Computed values

* UZrRh6 (P4/mmm): DFT (r2SCAN) imaginary part of the dielectric constant due to interband transitions at 3 eV 30, imaginary part of the dielectric constant due to interband transitions at 5 eV 14
* BiNiO3 (R3): r2SCAN+U number of 2p electrons per oxygen atom in filled states 5.0, band center ε_2p − E_VBM of occupied O states -3.32 eV
* Sr4CeHfO8 (P2/m): DFT (r2SCAN) energy spacing of the two uppermost valence bands 0.09 eV
* CaTmAgTe3 (P21/m): r2SCAN+rVV10 conduction-band effective mass at 5° from the a axis 0.22 m0, me*[010] 0.30 m0, effective mass of electrons at an angle of 5° to the normal of the ab plane 1.6 m0
* YZrTe4 (P2/m): r2SCAN+rVV10 G 12.7 GPa, modulus of elasticity 33.2 GPa, Poisson ratio 0.30, calculated density 5.85 g/cc, hydrostatic bulk modulus 27.6 GPa, universal elastic anisotropy index 1.4
* V2PdC (P63/mmc): DFT (r2SCAN) CIELAB lightness 83, a* (CIELAB colour) 1, yellowness (b*) 5, C* (CIELAB color) 5
* C32H28Co3N6O10 (P-1): r2SCAN+rVV10 average net Bader charge per N atom -1.33 e, average net Bader charge per H atom 0.15 e, average net Bader charge per Co atom 1.38 e, average net Bader charge per C atom 0.39 e, average net Bader charge per O atom -1.26 e
* CsRbFeCl4 (P-1): hybrid DFT (HSE06) calculated minimum vertical gap between the valence and conduction bands 3.65 eV
* Li2CuNbS4 (Pmn21): DFT (r2SCAN) Li-site Vzz -0.035 ×10²¹ V/m², asymmetry parameter η of the Li EFG tensor 0.93, magnitude of e²qQ/h at the Li site 0.034 MHz, position of the highest-frequency peak in the lithium NQR spectrum 0.019 MHz, Cu-site Vzz 1.81 ×10²¹ V/m², asymmetry parameter η of the Cu EFG tensor 0.09
* La2Ir4GaP3 (P-4m2): DFT (r2SCAN) unscreened Drude plasma energy 3.41 eV, lowest unscreened intraband plasma energy over electric-field directions 2.22 eV, position of the lowest plasmon resonance 16.56 eV, solar absorptance at zero transmittance 50 %, luminous transmittance of a 10 nm thick film 31 %, hyperbolic bandwidth 0.00 eV
* Cs3PaNp2Se6 (C2/m): r2SCAN+rVV10 number of 5p electrons per cesium atom in filled states 6.0, band center ε_5p − EF of occupied Cs states -10.50 eV, number of 6d electrons per protactinium atom in filled states 2.4, number of 5f electrons per protactinium atom in filled states 1.8, band center ε_5f − EF of occupied Pa states -1.39 eV, number of 6d electrons per neptunium atom in filled states 2.0
* BaMgCu2 (P63/mmc): DFT (r2SCAN) average volume of barium atoms by Bader partitioning 32.5 Å³, average volume of magnesium atoms by Bader partitioning 10.4 Å³, average volume of copper atoms by Bader partitioning 28.4 Å³
* Ba2MgPd2Al (Ibam): r2SCAN+rVV10 product of resistivity and electron mean free path along the least favourable axis 68.2 ×10⁻¹⁶ Ω m²
* CsZnSnCl5 (C2/c): r2SCAN+rVV10 magnitude of e²qQ/h at the Zn site 4.01 MHz, position of the highest-frequency peak in the zinc NQR spectrum 1.17 MHz, Sn-site Vzz -10.8 ×10²¹ V/m², asymmetry parameter η of the Sn EFG tensor 0.28
* NbCoAs (Pnma): DFT (r2SCAN) DOS at EF 0.40 per eV per atom
* FeVSe4 (Cm): r2SCAN+SOC magnetocrystalline anisotropy constant 0.30 MJ/m³, MAE 0.11 meV per magnetic atom, magnetization due to electron spin 0.09 T
* (O2)PtF6 (R-3): r2SCAN+rVV10 ωp 0.43 eV, square root of the mean-square Fermi velocity 0.56 ×10⁵ m/s, interconnect figure of merit ρλ 173 ×10⁻¹⁶ Ω m², smallest intraband plasma frequency 0.28 eV, largest intraband plasma frequency 0.63 eV, ρ × λ (best axis) 88.6 ×10⁻¹⁶ Ω m²
* ZnRh3O6 (Cmmm): DFT (r2SCAN) spectral reflectance R(λ) at 450 nm 34 %, spectral reflectance R(λ) at 550 nm 24 %, spectral reflectance R(λ) at 633 nm 21 %, spectral reflectance R(λ) at 650 nm 24 %
* BaSrPd2In4 (Amm2): DFT (r2SCAN) real relative permittivity (n² − k²) at 633 nm -1.6, ε″(633 nm) 16
* Tl6MgBr8 (Fm-3m): r2SCAN+rVV10 shifted to the HSE06 gap refractive index n (λ → ∞) 2.06, ε_inf 4.24, index of refraction n for 589 nm light 2.16, Abbe number 14, threshold energy for direct absorption of 1 per micrometer 3.12 eV, calculated onset energy in excess of the band gap Eg 0.11 eV
* Y8PdGe3Te4 (R-3m): r2SCAN+rVV10 number of 4p electrons per germanium atom in filled states 3.3, band center ε_4p − EF of occupied Ge states -1.68 eV, number of 5s electrons per tellurium atom in filled states 1.7, band center ε_5s − EF of occupied Te states -12.10 eV, number of 5p electrons per tellurium atom in filled states 4.6, band center ε_5p − EF of occupied Te states -3.75 eV
* Sc6Bi5Te (C2/m): r2SCAN+rVV10 heat of formation -0.95 eV/atom
* epsilon-GaSe: r2SCAN+rVV10 bulk modulus 32 GPa [experiment: bulk modulus = 28.6 GPa (the Reuss average, which is a lower bound, from measured elastic constants)]
* Mn3Ni (I4/mmm): DFT (r2SCAN) logarithmic derivative of the magnetic moment with respect to volume 0.57, hydrostatic bulk modulus 110 GPa